First-principles data

When tetragonal Ba3HfTi2O9 (No. 99) is calculated with DFT (PBEsol) (remark: doubtful), the mh* (harmonic average over directions) is 1.161 m0.
When Fe4Co (I4/mmm) is calculated with vdW-DF-C09, the net spin moment is 2.3 μB per atom.
When orthorhombic NaHg3O2 (No. 51) is calculated with PBE+D3, the theoretical band gap is 0.0 eV.
We ran PET-OMAD-S (machine-learned potential) on rock-salt CaS (Fm-3m) and found that its average volume per atom is 22 Å^3/atom. Experimentally, it has a volume of 23.03 Å³/atom (diffraction).